Task: estimate the AM05 result for NbVRu3Pb2 (space group R3m).
Answer: density of states N(E) averaged over approximately EF ± 0.2 eV 0.159 states/eV per atom

Q: What does HSE give for Sc4TiCd5 (space group P4/mmm) (-1% biaxial strain in the (110) plane)?
A: The calculated energy gap is 0.00 eV.

Q: What does r²SCAN give for cubic Mn3Ga (space group Fm-3m, no. 225) (biaxial ε∥ = +3%, (111) plane)?
A: The density of states N(E) averaged over approximately EF ± 0.2 eV is 0.559 states/eV per atom, the avg. Fermi velocity vF is 4.249 10⁵ m/s, the spin polarisation in the vicinity of the Fermi level is -6.32 % and the largest local spin magnetic moment μ_spin is 3.770 μB.
Experiment gives unstrained Mn3Ga (I4/mmm) an ordered moment of 3 μB (powder, for Mn, neutron diffraction).

Q: What does MACE-MPA-0 (machine-learned potential) give for intermetallic YCo3 (space group R-3m, no. 166) (under uniaxial strain of +0.8% in the [0001] direction)?
A: The atomic volume is 14.7 Å³/atom.
When unstrained YCo3 (R-3m) is measured, the volume is 14.79 Å³/atom (diffraction).

Task: estimate the MACE-MPA-0 (machine-learned potential) result for intermetallic Pd6Ni2AuSn3 (space group C2/m, no. 12).
Answer: bulk modulus K 139 GPa

Q: What does GGA-PBEsol give for lithium yttrium scandium telluride (Li2YScTe4) (space group P2/m, no. 10)?
A: The calculated energy gap is 0.53 eV.

Q: What does GGA-PBEsol give for Rb2PbCl4 (space group C2/m)?
A: The Hill-averaged shear modulus GH is 6.51 GPa, the aggregate Young's modulus Y (VRH) is 16.67 GPa, the Poisson's ratio (Hill) is 0.282, the vL (polycrystal) is 2.346 km s⁻¹ and the S-wave velocity of the polycrystalline material is 1.294 km s⁻¹.

Task: estimate the PET-OMat-S (machine-learned potential) result for Ag3BiTe4 (space group C2/m).
Answer: E_form -0.09 eV atom⁻¹

Task: estimate the GGA-PBEsol result for intermetallic FeCo4In5 (space group P4/mmm, no. 123) (under uniaxial strain of +0.8% in the [110] direction).
Answer: net spin moment 0.34 μB per atom

Task: estimate the SevenNet-l3i5 (machine-learned potential) result for intermetallic Cd3Dy (space group I4/mmm, no. 139) (remark: doubtful).
Answer: Hill-averaged shear modulus GH 10.62 GPa, aggregate Young's modulus Y (VRH) 29.97 GPa, Poisson's ratio (Hill) 0.411, vL (polycrystal) 2.813 km s⁻¹, S-wave velocity of the polycrystalline material 1.092 km s⁻¹ and Debye characteristic temperature from elastic data 129.0 K

Q: What does GGA-PBEsol give for Ag2CdCl4 (space group C2/m)?
A: The lowest optical phonon frequency at Γ (imaginary shown as negative) is 27.63 cm^-1.

Task: estimate the RPA@r²SCAN result for hafnium chromium aluminum carbide (HfCr3Al2C2) (space group P3m1, no. 156).
Answer: E_form -0.26 eV atom⁻¹

Q: What does GGA-PBEsol give for AgBiS (space group P1) (at 4 GPa)?
A: The calculated energy gap is 0.00 eV.

Task: estimate the DD-r²SCANH result for β-CuCNS (space group P6_3mc, no. 186) (shear strain of +2.25% between the [0001] and [11-20] directions).
Answer: calculated direct gap Eg,dir 4.206 eV
In the lab, CuCNS (rhombohedral beta-CuCNS, R3m) shows a smallest direct gap of 3.84 eV (film, UV-vis absorption).

Task: estimate the mTASK result for indium tin oxide (InSnO3) (space group P-31m, no. 162) (-2.4% biaxial strain parallel to (0001), zero out-of-plane strain).
Answer: optical transition energy (median) 8.887 eV

Q: What does GGA-PBEsol give for Si (silicon) (space group C2/m, no. 12) (remark: doubtful: the gap is so narrow that the bands may be crossed or inverted)?
A: The calculated energy gap is 0.14 eV.
Experimentally, Si (diamond cubic, Fd-3m) has a band gap of 1.12 eV (300 K, absorptance spectroscopy with Tauc analysis).